First-principles data

As measured, Al0.8Sc0.2N (alloy, P63mc) has a band gap of 5.0 eV (film, absorption edge from spectroscopic ellipsometry). Calculations on ScAl4N5 (space group I-4m2) (-1.5% uniaxial strain along [100]) with DFT (LDA) yield a theoretical band gap of 2.45 eV.
Calculations on MgCdZn3Te5 (space group Imm2) with PBEsol0 yield a theoretical smallest direct gap of 2.701 eV.
With DFT-r2SCAN, we obtain for PbVO2H (space group P4/mmm) (on the lattice of BaVO2H) a density of states within about 0.2 eV of the Fermi level of 0.368 states/eV per atom, a spin polarisation near the Fermi level of 96.17 % and a largest spin moment on one atom of 1.588 μB.
With DFT-PBEsol, we obtain for SrZrPt2Zn2 (space group P-3m1) a density of states within about 0.2 eV of the Fermi level of 0.682 states/eV per atom, a Drude plasma energy (mean over directions) of 4.580 eV, a Drude plasma energy (in the basal plane) of 5.308 eV, a Drude plasma energy (along c) of 2.566 eV, a resistivity times mean free path, ρλ (mean over directions) of 12.35 10⁻¹⁶ Ω m² and a resistivity times mean free path, ρλ (in the basal plane) of 9.611 10⁻¹⁶ Ω m².
In the lab, LaCuO2 (R-3m) shows a volume of 18.10 Å³/atom (diffraction). With DFT-PBEsol, we obtain for LaCuO2 (space group P63/mmc) a volume of 17.7 Å³/atom.
In the lab, ZnSnF6 (R-3) shows a volume of 13.55 Å³/atom (diffraction). Calculations on ZnSnF6 (space group R-3) with DFT-HSE06 yield a volume of 14.6 Å³/atom.
With BLYP, we obtain for RhAg4 (space group I4/m) (-1.2% uniaxial strain along [001]) a density of states within about 0.2 eV of the Fermi level of 0.503 states/eV per atom, an energy relative to the unstrained cell of 0.295 meV/atom and a uniaxial stress, positive in tension of -0.446 GPa.
Calculations on CsKAg2Te2 (space group P-3m1) with DFT-r2SCAN yield a volume of 34.7 Å³/atom.
Calculations on SrPt3Ag2 (space group P6/mmm) with DFT-r2SCAN yield a formation energy of -0.47 eV/atom.
Calculations on SrSn4Se2S3 (space group Immm) with DFT-r2SCAN yield a theoretical smallest direct gap of 0.381 eV.
Calculations on MgCd2O3 (space group P-3m1) (+1.5% biaxial strain in the (0001) plane) with DFT-HSE06 yield a theoretical smallest direct gap of 2.032 eV.
Calculations on Li2Al2SSe3 (space group C2) with PET-OMAD-S+D3(BJ) (machine-learned potential) yield a bulk modulus of 44 GPa.
Calculations on YIrCoO6 (space group P312) with DFT-HSE06 (remark: not the ground state; doubtful) yield a theoretical band gap of 1.24 eV.
With SOGGA, we obtain for L12 TiCo3 (space group Pm-3m) (+0.75% biaxial strain in the (001) plane) a density of states within about 0.2 eV of the Fermi level of 1.280 states/eV per atom, a mean Fermi velocity of 2.316 10⁵ m/s, a spin polarisation near the Fermi level of -49.17 %, a largest spin moment on one atom of 1.007 μB, an energy relative to the unstrained cell of 0.705 meV/atom and a mean in-plane stress, positive in tension of 1.821 GPa.
Calculations on ordered Ge0.125Si0.875 (space group Pmm2) (+2% uniaxial strain along [001]) with DFT (LDA) yield a theoretical smallest direct gap of 0.658 eV.
With DFT-r2SCAN, we obtain for Al3BP3As (space group Pmm2) (+1% biaxial strain in the (001) plane) a lowest optical phonon at the zone centre (negative if imaginary) of 103.2 cm⁻¹, a mean lattice thermal conductivity at 300 K of 30.54 W/(m K) and a mean lattice thermal conductivity at 300 K with a single isotope of each element of 30.64 W/(m K).
Calculations on Sr2Ag8ZnHg (space group P-6m2) with DFT-r2SCAN yield a lowest optical phonon at the zone centre (negative if imaginary) of 42.00 cm⁻¹.
Calculations on V3Mo2Rh (space group P4/mmm) (on the lattice of Ta3Mo2Rh) with rev-vdW-DF2 yield a theoretical band gap of 0.00 eV.
Calculations on Rh4Sn3Pb5 (space group P-43m) with r²SCAN+rVV10+SOC yield a volume of 22.7 Å³/atom.
With r²SCANh+SOC, we obtain for NaSr2O6I (space group Fm-3m) a volume of 13.2 Å³/atom.
With N12, we obtain for Hf2Sn (space group I4/mmm) a volume of 21.1 Å³/atom.
Calculations on W3MoSe2Te6 (space group P3m1) (+2.4% uniaxial strain along [1-100], other dimensions held) with r²SCANh yield a theoretical smallest direct gap of 0.501 eV.
With DFT-r2SCAN, we obtain for LiCaZn4Ga2Al2 (space group C222) a formation energy of -0.20 eV/atom.
With DFT-PBEsol, we obtain for Co3PtN (space group Pm-3m) (+2% biaxial strain in the (001) plane) a volume of 10.8 Å³/atom.
With DFT-PBEsol, we obtain for Ba2SrCu6Ga3 (space group C2/m) a formation energy of -0.22 eV/atom.
With vdW-DF3-opt2, we obtain for Mg2CdZnO4 (space group P-4m2) (at 6 GPa) a volume of 12.4 Å³/atom.
With DFT-r2SCAN, we obtain for MgSi (space group Pnma) a formation energy of -0.04 eV/atom.
Calculations on AcLuS3 (space group Cmcm) (on the lattice of AcLuSe3) with DFT-r2SCAN (remark: without LO-TO splitting) yield a highest zone-center phonon of 287 cm-1.
With HISS, we obtain for HfCu4Al3 (space group P4/mmm) (on the lattice of HfIr4Al3) a theoretical band gap of 0.00 eV.
Calculations on PbGe2Si5 (space group I-42m) with DFT-PBEsol yield a shear modulus (Hill average) of 49.31 GPa, a Young's modulus (Hill average) of 121.1 GPa, an elastic constant C11 of 122.5 GPa, an elastic constant C12 of 48.78 GPa, an elastic constant C13 of 50.31 GPa and an elastic constant C33 of 122.6 GPa.
Calculations on Mg2Cu3S4Te (space group R3m) (+1.5% uniaxial strain along [0001]) with DFT-PBEsol yield a volume of 20.5 Å³/atom.
Calculations on ZrTaNb2Ge2 (space group P4mm) with DFT-HSE06 (remark: without LO-TO splitting) yield a highest zone-center phonon of 317 cm-1.